First-principles data

| crystal | symmetry | measured | method | remark | result |
|---|---|---|---|---|---|
| Sn3Ca2O8 | C2/m, monoclinic | - | HSE06 | - | calculated least direct gap 4.59 eV; calculated band gap with spin-orbit coupling 4.32 eV |
| ZrCs2As2 | Ibam, orthorhombic | - | r²SCAN | - | calculated least direct gap 0.92 eV |
| tetragonal potassium azide | - | - | HSE06 | - | calculated least direct gap 5.57 eV |
| TiGeO4 | Cmmm, orthorhombic | - | HSE06 | - | calculated least direct gap 2.90 eV; calculated band gap with spin-orbit coupling 2.90 eV |
| La2BeGa2O7 | P-421m | - | HSE06 | - | calculated least direct gap 5.53 eV; calculated band gap with spin-orbit coupling 5.50 eV; density 5.63 g/cm³; energy above competing phases 35 meV/atom |
| VAg3La2Ca3F18 | Pm, monoclinic | - | PBE0 | - | calculated least direct gap 4.52 eV; density 4.83 g/cm³; energy above competing phases 67 meV/atom |
| thallium(III) fluoride | Pnma, orthorhombic | - | HSE06 | - | calculated least direct gap 3.34 eV; calculated band gap with spin-orbit coupling 3.30 eV |
| Cd5TeS4 | I-4 | CdS0.8Te0.2 (alloy): optical gap = 2.0 eV (film, direct allowed transition, Tauc plot); CdS0.8Te0.2 (alloy, wurtzite, P63mc): optical gap = 2.0 eV (film, direct allowed transition, optical transmission) | HSE06 | - | calculated least direct gap 1.87 eV; calculated band gap with spin-orbit coupling 1.76 eV |
| cubic perovskite barium zirconate | - | smallest direct gap = 4.86 eV (cubic perovskite, UV-visible transmittance) | r²SCAN | - | calculated least direct gap 3.96 eV |
| Te2SO7 | Pmn2_1, orthorhombic | - | HSE06 | - | calculated least direct gap 5.03 eV; calculated band gap with spin-orbit coupling 4.80 eV |
| ZnErCsSe3 | Cmcm, orthorhombic | optical gap = 2.56 eV (for the face normal to the 10.9 Å axis, at an unstated temperature, by optical absorption, on a single crystal) | HSE06 | 4f levels left out | calculated least direct gap 3.14 eV; calculated band gap with spin-orbit coupling 3.00 eV |
| GaCd2CuTe4 | I-4, tetragonal | - | HSE06 | - | calculated least direct gap 1.32 eV; calculated band gap with spin-orbit coupling 1.06 eV |
| BaGa2SiS6 | P1 | BaGa2SiS6 (trigonal, R3): band gap = 3.75 eV | r²SCAN+rVV10 | - | calculated least direct gap 3.25 eV |
| AlCdSbS | R3m, rhombohedral | - | HSE06 | - | calculated least direct gap 1.04 eV; calculated band gap with spin-orbit coupling 0.83 eV |
| monoclinic silver orthovanadate | - | - | HSEsol | - | calculated least direct gap 2.46 eV; density 6.38 g/cm³; energy above competing phases -43 meV/atom |
| Mg5Se4S | Immm, orthorhombic | - | HSE06 | - | calculated least direct gap 2.69 eV; density 3.93 g/cm³; energy above competing phases 21 meV/atom |